Crystal  Space group  System  Theory  Remark  Result  measured
Sc2AlN3  I4/mmm  -  PBE  -  formation energy -1.65 eV per atom  -
ordered Mg0.4Zn0.6S  R3m, #160  -  LDA  -  formation energy -1.12 eV per atom  -
BST 50/50 (BaSrTi2O6)  Amm2, #38  +3% biaxial strain in the (001) plane  PBE+U  -  calculated smallest direct gap 2.686 eV  BaSrTi2O6 (alloy, Pm-3m): smallest direct gap = 3.96 eV (film, optical transmittance)
Tl3GeF7  P4/mbm, #127  +0.8% biaxial strain in the (001) plane  PET-MAD-S 1.6 (machine-learned potential)  -  energy relative to the unstrained cell 0.264 meV/atom; mean in-plane stress, positive in tension 0.311 GPa  -
Pb2HfRuO6  C2/m, #12  -  vdW-DF2  -  volume 14.3 Å³ per atom  -
SnGeSi5C5  Cm  -1% biaxial strain in the (001) plane  r²SCAN  -  lattice constant a 16.54 Å; lattice constant b 2.940 Å; lattice constant c 10.18 Å; density 3.277 g/cm³; mean distance to the nearest neighbour 1.852 Å; shortest distance from Si to its first shell of neighbours 1.737 Å  -
carborundum (SiC)  Cm, #8  -  PBEsol  doubtful: it includes the strain energy of another functional's geometry  formation energy 0.31 eV per atom  SiC (F-43m): formation enthalpy = -73.1 kJ/mol (give or take 0.033, at 298 K)
Pb2HfNbO6  P4/mmm, #123  -1.5% biaxial strain in the (001) plane  PBEsol  -  lattice constant a 4.010 Å; lattice constant c 8.238 Å; density 9.800 g/cm³; mean distance to the nearest neighbour 2.176 Å; shortest distance from Hf to its first shell of neighbours 2.005 Å; longest distance from Hf to its first shell of neighbours 2.089 Å  -
Co2Ni3Si10  Immm, #71  -  LDA  doubtful: the average over energy may be far from the value at the Fermi level itself, and can even change the other way  density of states within about 0.4 eV of the Fermi level 0.174 states/eV per atom  -
Li2TaSbO6  R-3, #148  -  SevenNet-0 (machine-learned potential)  -  elastic constant C44 105.9 GPa; Poisson's ratio (Hill average) 0.232; longitudinal speed of sound in a polycrystal 6.378 km/s; transverse speed of sound in a polycrystal 3.768 km/s; elastic Debye temperature 561.7 K  -
Cr4ZnSiC2  P-6m2, #187  +1.6% biaxial strain in the (0001) plane, other dimensions held  r²SCAN  -  density of states within about 0.2 eV of the Fermi level 0.617 states/eV per atom  -
tetragonal lead(II) titanate  -  +2% biaxial strain in the (001) plane  RPBE  -  calculated band gap 1.93 eV  -
tetragonal germanium(IV) oxide  -  at 9 GPa  rigid-ion Morse (force field)  -  volume 9.1 Å³ per atom  GeO2 (P42/mnm) at ambient pressure: volume = 9.22 Å³/atom (diffraction)
Co3Sn3Si  Cm, #8  +2% biaxial strain in the (001) plane  PET-OMAD-S (machine-learned potential)  -  volume 16.5 Å³ per atom  -
MnNi3  P4/mmm, #123  +1.6% uniaxial strain along [001]  MEAM (force field)  -  energy relative to the unstrained cell 1.157 meV/atom; uniaxial stress, positive in tension 2.082 GPa  -
ZrTiFeCo3  P-3m1  -  PBE  -  volume 13.2 Å³ per atom  -
PbGe2SiO8  Cmmm, #65  -  PBE  -  hole mass (harmonic mean over directions) 1.555 m_e  -
GeSc2Se2Te2  I-4m2, #119  -  LDA  -  volume 25.0 Å³ per atom  -
Pd4Ni2Si3  Amm2, #38  -  PET-OMat-S (machine-learned potential)  -  formation energy -0.64 eV per atom  -
VBrCl  Cm  -  LDA  -  magnetic moment 0.00 μB per atom  -
cadmium(II) telluride (CdTe)  -  -0.5% uniaxial strain along [001]  SCAN  -  calculated smallest direct gap 1.001 eV  unstrained CdTe (cubic, F-43m): band gap = 1.44 eV (direct)
La2TiFeO6  P4/mmm, #123  -  PET-OMat-S (machine-learned potential)  -  volume 12.2 Å³ per atom  -
hexagonal GST225  -  -1.6% biaxial strain in the (0001) plane  rVV10  -  lowest optical phonon at the zone centre (negative if imaginary) -40.74 cm⁻¹  -
AuPdIn  P63/mmc, #194  -  PBEsol  -  volume 17.2 Å³ per atom  -